YHfZrTi (Cm)
functional: TPSS
density of states within about 0.4 eV of the Fermi energy: 1.200 states/eV per atom

TaN (P-6m2), neutral interstitial B atom, biaxially strained by -2.4% in the (0001) plane, supercell of 36 atoms, nitrogen-rich
functional: SevenNet-0 (machine-learned potential)
E_f: 2.52 eV

ordered CdSe0.5Te0.5 (P3m1), (11-20) facet, film 6.7 angstroms in thickness
functional: r²SCAN
electron affinity χ: 3.76 eV

MoSi2-type OsAl2, Hg substitutional on Al, -1.6% biaxial strain in the (001) plane, 1/32 doping
functional: GGA-PBE
remark: doubtful
total spin magnetic moment of the cell: 0.222 Bohr magnetons
largest atomic spin magnetic moment: 0.007 Bohr magnetons

Pt (Fm-3m)
functional: RPBE
calculated band gap Eg: 0.00 eV
observed: band gap = 0 eV (a metal, no gap)

CoCu (P63/mmc), (10-10) facet, film 4.3 angstroms in thickness
functional: GGA-PBE
WF: 4.79 eV

Nb3W (Fm-3m), Ta substitutional on W, 1-in-8 replacement
functional: GGA-PBEsol
remark: doubtful: it includes the strain energy of another functional's geometry
energy of substitution: 0.16 eV

Ta2Se5 (Pmmn)
functional: PBE+D3(BJ)
harmonic mean of the directional hole effective masses: 0.824 m0

Sc2Pb, (10-10) film, about 9 Å thick, with Hf for the outermost Sc
functional: GGA-PBE
WF: 3.90 eV

In3PAsSb (Imm2), (100) facet, film 8.7 angstroms in thickness
functional: LAK
remark: doubtful: it includes the strain energy of another functional's geometry
E_surf: 0.52 J m⁻²

Pd2InSb (Pmma), (100) facet, film 5.3 angstroms in thickness
functional: GGA-PBE
mean nearest-neighbour distance: 2.715 Å
geometric slab thickness excluding atomic radii: 3.040 Å
smallest interatomic separation: 2.636 Å

SrCuO2 (Cmcm), P substitutional on O (3-fold site), P doping level: 12.5%
functional: GGA-PBE
density of states within about 0.4 eV of the Fermi energy: 0.260 states/eV per atom

Mg4AgAu3 (Im-3m)
functional: DFT-LDA
bulk modulus K: 98 GPa

TiW3Fe8 (P3m1)
functional: GGA-PBEsol
calculated band gap Eg: 0.00 eV

ordered GaAs0.8Sb0.2 (R3m), (11-20) facet, film 6.1 angstroms in thickness
functional: WC
calculated band gap Eg: 0.17 eV

YSc3InN5 (I4mm)
functional: r²SCAN
remark: without LO-TO splitting
maximum zone-center phonon frequency (no LO-TO splitting): 660 cm⁻¹